Calculations on a substitutional ruthenium atom in BC8 Si (1 in 64) with HISS (remark: doubtful: the k-mesh, or the interpolation on it, may be too coarse) yield a calculated widest gap near the Fermi level of 0.456 eV and a calculated gap between filled and empty levels of 0.456 eV. Experimentally, undoped Si (Ia-3) has a band gap of 0.03 eV (far-infrared transmission).

Calculations on Ag substituting for Mg in KMg4Sb3 (space group P4/mmm) (1 in 16) with r2SCAN+D4 (remark: doubtful) yield a net spin moment of the cell of 0.250 μB and a largest spin moment on one atom of 0.059 μB.

With LDA, we obtain for the (3 1 1) Cu3Au-type MnPt3 surface (4.7 Å film) a work function of 5.65 eV.

Calculations on a neutral Hf vacancy (site 1 of 2) in Hf2Nb2TiC5 (space group R3m) (40-atom cell, from the pure elements) with PBEsol yield a defect formation energy of 7.82 eV.

Calculations on the (1 0 0) FeRh2Co surface (space group No. 119) (7.3 Å film) with BLYP yield a work function of 4.18 eV.

With r2SCAN, we obtain for Ti2In5 (space group No. 127) a lattice constant a of 10.04 Å and a lattice constant c of 2.985 Å. Measurements on it find a = 10.004, c = 2.998 Å (single crystal, X-ray diffraction).

Calculations on the (1 1 0) Fe2PtPd surface (space group No. 123) (7.6 Å film) with HISS (remark: doubtful: the run may have ended in a false, metastable or unconverged electronic or spin state) yield a work function of 4.57 eV.

With WC, we obtain for a neutral palladium vacancy in YPdGa2Al4 (space group No. 123) (32-atom cell) a density of states within about 0.4 eV of the Fermi level of 0.256 states/eV per atom.

Calculations on a gallium dopant on a germanium site in C38-type MnAlGe (1 in 8) with optPBE-vdW (remark: doubtful: it includes the strain energy of another functional's geometry) yield a substitution energy of -0.09 eV.

With rev-vdW-DF2, we obtain for a calcium dopant on a barium site in BaSn2Ge2 (space group No. 139) (1 in 5) (remark: doubtful: it includes the strain energy of another functional's geometry) a substitution energy of 1.02 eV.

With PBEsol, we obtain for Y2PTe (space group R-3m) a density of states within about 0.4 eV of the Fermi level of 0.349 states/eV per atom.

With r2SCAN, we obtain for Ta substituting for Sc in Sc2BiSe (space group R-3m) (1 in 14) a substitution energy of 3.33 eV.